Calculated properties

TiNbC2 [Imma] by DFT (PBEsol) → calculated Eg 0.00 eV
Sn4Se5S3 [Cm], -1% uniaxial strain along [100] by PBE+D3(BJ) → calculated Eg 0.42 eV
ordered PbS0.75Te0.25 [Cc], 42% unlike-species pairs, P1 ordering by DFT (PBE) → calculated Eg 0.58 eV
hexagonal tungsten bronze NaW3O9 [P6/mmm] by r2SCAN meta-GGA → calculated Eg 0.00 eV
WReSe4 [P-6m2], lattice fixed to that of WReS4 by DFT (PBE) → calculated Eg 0.00 eV
SrCo2CO [Fmmm] by DFT (PBE) → calculated Eg 0.00 eV
alpha-Co [P6_3/mmc], (0001) in-plane biaxial strain of +1.6%, no out-of-plane cell relaxation by WC → calculated Eg 0.00 eV [experiment: unstrained Co (P63/mmc): band gap = 0 eV (a metal, no gap)]
CsCu2Br3 [Cmcm] by PBE+D3(BJ) → calculated Eg 1.47 eV [experiment: optical gap = 3.89 eV (powder, photoluminescence excitation peak at room temperature)]
ordered Sn0.5Si0.5O2 [Cmmm] by GW (G₀W₀@PBE) → calculated Eg 4.14 eV
ordered Ga0.25Al0.75N [P-43m], ε_biax = -2% in the (001) plane by HSE06@PBE → calculated Eg 4.55 eV [experiment: Ga0.25Al0.75N (alloy, P63mc): band gap = 5.2 eV (film, doped, 295 K, photoluminescence)]
ordered Ge0.5Si0.5O2 [F-43m], lattice fixed to that of ZrSiO4 by HSE06 hybrid DFT → calculated Eg 3.07 eV
GaAlO3 [R-3] by HSE06@PBE → calculated Eg 5.48 eV [experiment: GaAlO3 (alloy, R-3c): band gap = 6.45 eV (film, XPS energy-loss onset)]
YGaAl2N4 [P3m1], lattice fixed to that of InGaAl2N4 by HSE06 hybrid DFT → calculated Eg 3.32 eV
Mg2CrMoO8 [Amm2], -1.5% uniaxial strain along [100] by LDA+U → calculated Eg 2.79 eV
LiMnF3 [Pccn] by HSE06 hybrid DFT → calculated Eg 4.90 eV
ZnSiN2 [Pna2_1], lattice fixed to that of ZnGeN2 by PBE0@PBE → calculated Eg 4.75 eV
LiNi2Sn [Fm-3m], ε_biax = -2% in the (110) plane by r2SCAN meta-GGA → calculated Eg 0.00 eV
sinoite (Si2N2O), ε_biax = +3% in the (010) plane by DFT (PBE) → calculated Eg 4.37 eV
EuPbTi2O6 [I-42m], lattice fixed to that of BaEuTi2O6 by DFT-LDA → calculated Eg 0.00 eV
Pb2TiHfO6 [Pmm2] by DFT-LDA → calculated Eg 2.18 eV
Co3Pd5Ni2 [P3m1], under uniaxial strain of +3% in the [11-20] direction, other dimensions fixed by DFT (PBE) → calculated Eg 0.00 eV
ordered PbSe0.4Te0.6 [C2/m] by r2SCAN meta-GGA → calculated Eg 0.72 eV
ordered W0.5Mo0.5SSe, two-dimensional crystal, both in-plane lattice constants changed by +2.25% by GFN1-xTB (tight binding) → calculated Eg 1.30 eV
ordered Mo0.5W0.5N [P3m1] by DFT-LDA → calculated Eg 0.00 eV